Computed values

| crystal | symmetry | system | experiment | functional | theoretical VBM–CBM gap [eV] |
|---|---|---|---|---|---|
| UMoC$_{2}$ | Pnma | - | - | r2SCAN+D3(BJ)-ATM | 0.0 |
| Hf$_{2}$NbAl (010) | Cmcm | 9.9 Å film | - | HSEsol | 0.0 |
| strontium lanthanum gallate (100) | I4mm | 3.8 Å film | - | HSE12 | 4.5 |
| CaY2Ru | P4/mmm | (110) surface, 4.8 Å film | - | HSE06 | 0.0 |
| Sr3P2 | P-3m1 | (10-10) surface, 13.2 Å film | - | HSE06 | 0.4 |
| ZrTi$_{2}$Si$_{2}$ | P4/mbm | - | - | PBEsol | 0.0 |
| Hf$_{5}$Co$_{4}$Zn (110) | P4/mmm | 6.7 Å film | - | PBEsol+DMFT | 0.0 |
| CaAl$_{2}$Se$_{4}$ (100) | I422 | 14.9 Å film | - | PBEsol | 2.8 |
| Mg$_{6}$Pd$_{2}$Cu (11$\bar{2}$0) | P$\bar{3}$m1 | 6.9 Å film | - | r2SCAN+SOC | 0.0 |
| K$_{3}$YCl$_{6}$ | R$\bar{3}$ | - | - | HSE06 | 6.7 |
| LaPtRhGe$_{2}$ | P4/nmm | - | - | HSE06 | 0.0 |
| Cd$_{2}$CuP$_{2}$O$_{8}$ (001) | P$\bar{1}$ | 13.0 Å film | - | r2SCAN | 1.8 |
| gallium orthovanadate (110) | Cmcm | 9.2 Å film | - | HSE06 | 1.8 |
| MnFeCoNi (100) | I$\bar{4}$m2 | 6.9 Å film | - | HSEsol | 0.0 |
| ordered Cs$_{0.5}$Rb$_{0.5}$PbBi | Imm2 | - | - | HSE06 | 0.9 |
| CaYRh$_{2}$ (110) | P4/mmm | 9.5 Å film | - | HSE03 | 0.0 |
| ordered In$_{0.5}$GaAl$_{0.5}$O$_{3}$ (001) | C2/c | 5.2 Å film | - | LDA | 1.7 |
| MgHfZn | P4/nmm | (100) surface, 8.0 Å film | - | r2SCAN | 0.0 |
| BeAg2SnS4 | #121 | (100) surface plane, 7.9 Å film | - | PBEsol | 0.9 |
| orthorhombic germanium(II) sulfide | - | 2D form, 1 layer | GeS (Pnma): band gap = 1.6 eV (nanostructure, 60 layers, absorption edge) | r2SCAN+rVV10 | 2.0 |
| BaRhPtIn$_{2}$ (100) | P4/nmm | 7.0 Å film | - | HSE06 | 0.0 |
| gallium(II) oxide (110) | Imm2 | 11.5 Å film | - | r2SCAN | 0.0 |
| ordered Cd$_{0.4}$Zn$_{0.6}$S | Cm | - | - | r2SCAN+D3(BJ) | 2.1 |
| SrAg$_{3}$Ga$_{2}$ (100) | C2/m | 14.8 Å film | - | r2SCAN | 0.0 |
| SnSe$_{3}$ | P2$_{1}$/m | - | - | rev-vdW-DF2 | 0.0 |
| Hg2Zn3S4Se | Cm | (010) surface, 7.9 Å film | - | HSE06 | 2.4 |
| CdHg$_{2}$Te$_{3}$ (110) | F222 | 4.5 Å film | - | r2SCAN | 0.0 |
| CoPt2O6 | - | (10-10) film, about 13 Å thick (on the ordered crystal's own axes) | - | PBEsol | 0.0 |
| SiSn | P-3m1 | (10-10) surface, 11.0 Å film, hydrogen-capped | - | HSE06 | 1.3 |
| ScBiO3 | Pnma | - | - | HSE06 | 4.1 |
| Y$_{8}$IrZn$_{2}$ (110) | C2/m | 14.5 Å film | - | HSE06 | 0.0 |
| VNiGa$_{2}$ (110) | P4/mmm | 3.8 Å film | - | PBEsol | 0.0 |